Computed values

orthorhombic Tl₂SnTe₃(010) slab (Pnma, no. 62) by r2SCAN+rVV10 -> ionization potential 4.18 eV
CuCrAs2Se6 (C2) by r2SCAN+rVV10 -> formation energy -0.23 eV/atom
orthorhombic RbPbCl₃ (Pnma, no. 62) by r2SCAN+rVV10 -> formation energy -1.80 eV/atom
trigonal BaMgO₂ (P3₁21, no. 152) by r2SCAN (on a learned potential's structures, which DFT didn't relax again where its forces were small, with any size correction from that potential's own relaxations) -> migration barrier for O by vacancies along the easiest path 1.06 eV
chalcopyrite MgGeAs₂ by r2SCAN+rVV10 -> elongation of the equilibrium shape 1, flatness of the equilibrium shape 1.03, share of the equilibrium shape on its main form of face 44 %, mean surface energy of the equilibrium shape 0.822 J/m², formation energy of a 5 nm particle -0.186 eV per atom, sphericity of the equilibrium shape 0.94
monoclinic Bi₃ScNb₁₂O₃₆ (Cm, no. 8) by r2SCANh -> magnetic moment 0.00 μB/atom
cubic VFe₂Be (Fm3̄m, no. 225) by r2SCAN -> bulk modulus 219 GPa
monoclinic Cs₂W(O₂)₄(010) slab (P2₁/c, no. 14) by band alignment in G0W0 (on r2SCAN's bands) (remark: about 0.6 eV less on a face of like energy) -> ionisation energy by G0W0 7.12 eV, electron affinity by G0W0 at the most stable face 1.63 eV
Mn15Ni16Bi (Fm-3m), (111) surface by r2SCAN -> surface energy 1.84 J/m2
cubic LiMgPdAl (F4̄3m, no. 216) by r2SCAN -> density 4.51 g/cm³, energy above competing phases -4 meV/atom, cohesive energy 3.31 eV/atom, states at Fermi level 0.31 per eV per atom
BaCu2Se2 (Pnma) by HSE06 -> calculated least direct gap 1.69 eV [measured: band gap 1.63 eV (diffuse reflectance)]
rhombohedral MgCdO₂ (R3̄m, no. 166) by r2SCANh -> volume 11.1 Å³/atom
B2 ScPt (Pm3̄m, no. 221) by r2SCAN -> calculated band gap 0.00 eV [measured: band gap 0 eV (CsCl type, a metal, no gap)]
tetragonal HoGa₆ (P4/nbm, no. 125) by r2SCAN (remark: 4f moments left out) -> magnetic moment 0.00 μB/atom
rhombohedral ZrTi₃N₄(011̄8) slab (R3̄m, no. 166) by r2SCAN -> surface energy 1.44 J/m2
orthorhombic CoGeTe (Pbca, no. 61) by r2SCAN -> volume 17.8 Å³/atom